Tb2Ti3Si4 (P41212): theory against experiment

Volume: calculated: r²SCAN 17.97 Å³/atom | expt.: 17.55 Å³/atom (diffraction)